Q: What does DFT (r2SCAN) give for Ga$_{3}$Al$_{2}$N$_{2}$SbP$_{2}$ in Cm, monoclinic?
A: The average volume per atom is 17.2 Å³/atom.

Task: estimate the DFT-PBEsol result for Ti incorporated on the Cr sublattice in A15 Cr$_{3}$Rh (1 in 24) (remark: doubtful).
Answer: total magnetic moment per cell 0.942 μB and max. atomic spin moment m$_{s}$ 0.507 μB

Q: What does optB88-vdW give for Ca incorporated on the Y sublattice in Mg$_{4}$LaY in F-43m, cubic (1 in 8)?
A: The density of states within about 0.4 eV of the Fermi energy is 0.990 states/eV per atom.

Q: What does DFT (r2SCAN) give for Sb incorporated on the Se sublattice in LiH$_{2}$SeI in Pmma, orthorhombic (1 in 8)?
A: The ΔE$_{sub}$ is 1.93 eV.

Task: estimate the hybrid DFT (HSE06) result for a (110)-oriented slab of SrCaMgP$_{2}$ (about 8 Å thick (on the ordered crystal's own axes), with Cd for the outermost Ca).
Answer: calculated minimum direct band gap 1.577 eV

Task: estimate the DFT (r2SCAN) result for the TaCoAl$_{2}$ (110) surface in P4/mmm, tetragonal (12.0 Å film).
Answer: surface energy γ 2.15 J/m²

Q: What does hybrid DFT (HSE06) give for the (010) surface of KBa2BiO5 in Immm (12.9 Å film)?
A: The calculated minimum direct band gap is 2.548 eV.

Q: What does DFT (r2SCAN) give for the (11-20) surface of RbMgIrCl6 in P312 (12.5 Å film)?
A: The calculated minimum direct band gap is 1.293 eV.

Task: estimate the r2SCAN+rVV10 result for Sc incorporated on the Ru sublattice in L12 NbRu$_{3}$ (1 in 24) (remark: doubtful).
Answer: ΔE$_{sub}$ 0.26 eV

Q: What does PBEsol+D3(BJ) give for the (11-20) surface of BaSrSeTe in R3m (11.6 Å film)?
A: The ionization potential is 3.95 eV.

Q: What does DFT-PBEsol give for the (100) surface of BaCu8P4 in P-1 (10.1 Å film)?
A: The density of states within about 0.2 eV of the Fermi energy is 0.364 states/eV per atom.

Experiment gives undoped CuCNS (P63mc) a band gap of 3.6 eV.
Q: What does hybrid DFT (HSE06) give for Rh incorporated on the Cu sublattice in β-CuCNS in P6$_{3}$mc, hexagonal (1 in 8)?
A: The calculated maximum bandgap in the neighbourhood of the Fermi energy is 2.042 eV and the calculated energy gap between occupied and unoccupied states is 0.000 eV.